Calculated properties

According to PBE+D3(BJ), Al2Se3 in P-3m1 has a volume of 21.4 Å³/atom. Experimentally, Al2Se3 (Cc) has a volume of 24.63 Å³/atom (diffraction).
According to GGA-PBE, Ni<sub>4</sub>LaAs<sub>2</sub> in P4<sub>2</sub>/mnm, No. 136 has a volume of 15.1 Å³/atom.